Computed values

PET-MAD-S 1.6 (machine-learned potential) run on Ge₂C₃ (space group R3m, rhombohedral) finished: volume = 11.2 Å³/atom
MACE-MPA-0 (machine-learned potential) run on ordered LiTa₀.₅Nb₀.₅O₃ (space group R3̄, rhombohedral), +2.4% strain along [11̄00], no Poisson relaxation finished: energy relative to the unstrained cell = 5.094 meV/atom, uniaxial stress, positive in tension = 6.039 GPa
PET-OMat-S (machine-learned potential) run on Nb₄CrN₅ (space group C2/m, monoclinic) finished: bulk modulus = 250 GPa
rVV10 run on Ge₂SbAlTe₅ (space group P3m1, trigonal), at 6 GPa finished: lattice constant a = 4.115 Å, lattice constant c = 16.36 Å, density = 6.448 g/cm³, mean distance to the nearest neighbour = 2.868 Å, shortest distance from Al to its first shell of neighbours = 2.769 Å, longest distance from Al to its first shell of neighbours = 2.889 Å
DFT-PBE run on baddeleyite-type TiO2 (space group P21/c) finished: calculated smallest direct gap = 2.349 eV; vs lab value: TiO2 (anatase, I41/amd): smallest direct gap = 3.5 eV
mBJ run on PbS₂O₅ (space group P2₁/c, monoclinic), in the PbSe₂O₅ lattice (remark: doubtful) finished: mean electron mass = 3.57 m_e
PET-MAD-S 1.6 (machine-learned potential) run on SiC (space group P-6m2) finished: energy of formation = 1.07 eV/atom; vs lab value: SiC (cubic, beta, F-43m): formation enthalpy = -65.3 kJ/mol, or -0.338 eV/atom (298.15 K)
HSE06@PBE run on ordered Hf₀.₅Zr₀.₅O₂ (space group P4̄m2, tetragonal), (001) plane strained biaxially by +2.4% finished: calculated band gap = 5.78 eV
DFT-HSE06 run on HgV₂S₄ (space group Fd3̄m, cubic) finished: net moment = 0.57 μB/atom
DFT-PBEsol run on fcc Ni finished: elastic constant C12 = 183.1 GPa, elastic constant C44 = 145.8 GPa, largest spin moment on one atom = 0.644 μB, Poisson's ratio (Hill average) = 0.299, longitudinal speed of sound in a polycrystal = 6.228 km/s, transverse speed of sound in a polycrystal = 3.332 km/s; vs lab value: C12 = 147.3 GPa (cubic, single crystal, 298 K), C44 = 124 GPa (cubic, single crystal, 298 K, adiabatic), ordered moment = 0.6 μB (fcc, for Ni, 0 K, neutron diffraction), Poisson's ratio = 0.312 (polycrystal, 293 K, soft), longitudinal speed of sound = 6.04 km/s (polycrystal, 295 K), transverse speed of sound = 2929 m/s, or 2.929 km/s (293 K, unmagnetised, soft)
vdW-DF run on WSnSeTe₃ (space group P3m1, trigonal), in the WReSeTe₃ lattice finished: density of states within about 0.2 eV of the Fermi level = 0.401 states/eV per atom
DFT-PBE run on Li₂MnSiO₄ (space group Fmm2, orthorhombic), (100) plane strained biaxially by -0.5% finished: calculated band gap = 2.08 eV
PET-OMat-S (machine-learned potential) run on RhAgCd₂ (space group Fm3̄m, cubic) (remark: without LO-TO splitting) finished: top optical phonon = 152 cm-1
WC run on CsRbHfF₆ (space group P3m1, trigonal) finished: energy of formation = -3.71 eV/atom
RPBE run on Cd4Hg2S3Se3 (space group P-3m1) (remark: doubtful: it includes the strain energy of another functional's geometry) finished: energy of formation = -0.34 eV/atom
PET-OMat-S (machine-learned potential) run on KAgVF₆ (space group F4̄3m, cubic) finished: lowest optical phonon at the zone centre (negative if imaginary) = -52.32 cm⁻¹
DFT-PBEsol run on cubic CaAuBi finished: lowest optical phonon at the zone centre (negative if imaginary) = 92.53 cm⁻¹
rev-vdW-DF2 run on Fe2SSe (space group P4/nmm) (remark: doubtful) finished: density of states within about 0.2 eV of the Fermi level = 0.641 states/eV per atom
DFT-r2SCAN run on chalcopyrite MgSiN₂ finished: lowest optical phonon at the zone centre (negative if imaginary) = 304.5 cm⁻¹
MACE-MPA-0 (machine-learned potential) run on KInP₂S₇ (space group C2, monoclinic), (010) plane strained biaxially by -3% finished: energy relative to the unstrained cell = 5.923 meV/atom, mean in-plane stress, positive in tension = -1.219 GPa
PBE+D3(BJ) run on TiS₂ (space group P3̄m1, trigonal), (0001) plane strained biaxially by +3% (remark: doubtful) finished: density of states within about 0.2 eV of the Fermi level = 0.145 states/eV per atom
optB88-vdW run on Li₃NbS₄ (space group P4̄3m, cubic), (001) plane strained biaxially by +1.5% (remark: doubtful) finished: mean electron mass = 1.93 m_e
DFT-PBEsol run on cubic perovskite RbCdF₃ finished: lowest optical phonon at the zone centre (negative if imaginary) = 56.12 cm⁻¹, mean electronic relative permittivity = 2.481, long-wavelength refractive index (mean over directions) = 1.575, birefringence (extraordinary less ordinary index) = 0.000
r²SCAN+D3(BJ) run on ordered W₀.₂₅Mo₀.₇₅S₂ (space group Pmm2, orthorhombic) finished: lattice constant a = 3.169 Å, lattice constant b = 12.34 Å, lattice constant c = 5.490 Å, density = 5.634 g/cm³, mean distance to the nearest neighbour = 2.400 Å, shortest distance from W to its first shell of neighbours = 2.397 Å